{"formula": "C6H8N2O3", "sg": "C2/c", "case": "under an applied pressure of 3 GPa", "xc": "r²SCAN+rVV10", "V/N [Å³ per atom]": 7.6, "measured": "C6H8N2O3 (C2/c) at ambient pressure: volume = 9.15 Å³/atom (120 K, diffraction)"}